Simulation summary

tin(II) sulfide (P2$_{1}$3) / HSE06 hybrid DFT / theoretical least direct gap 2.16 eV; vs experiment: SnS (alpha-SnS, orthorhombic Pnma): smallest direct gap 1.39 eV (single crystal, 27 K, spectroscopic ellipsometry)
C$_{16}$S$_{2}$Te (P1) / HSE06 hybrid DFT / theoretical least direct gap 0.07 eV
Ga$_{2}$N$_{4}$W (R$\bar{3}$) / r2SCAN+rVV10 / theoretical least direct gap 2.63 eV
Hf$_{2}$NiO$_{6}$ (P2/c) / r2SCAN+U / theoretical least direct gap 0.82 eV
O$_{4}$RhSb (I4$_{1}$md) / r2SCANh / theoretical least direct gap 1.97 eV / density 7.24 g/cm³ / energy above competing phases -75 meV/atom
FeSiW (F$\bar{4}$3m) / r2SCAN meta-GGA / theoretical least direct gap 0.95 eV
F$_{7}$LaNb (P2$_{1}$/c) / HSE06+D3 / theoretical least direct gap 3.97 eV / density 5.14 g/cm³
delafossite CuLaO$_{2}$ (R$\bar{3}$m) / r2SCAN+U+rVV10 / theoretical least direct gap 3.27 eV
MgO$_{2}$V (R$\bar{3}$m) / HSE06 hybrid DFT / theoretical least direct gap 3.46 eV / density 4.65 g/cm³ / energy above competing phases -7 meV/atom
Co$_{2}$O$_{5}$P (P4$_{1}$22) / HSE06 hybrid DFT / theoretical least direct gap 1.88 eV
Mg$_{3}$O$_{19}$Pd$_{5}$Ti$_{3}$ (P$\bar{1}$) / r2SCAN+U / theoretical least direct gap 0.47 eV
Al$_{2}$N$_{4}$SiZn (I$\bar{4}$) / r2SCAN meta-GGA / theoretical least direct gap 4.12 eV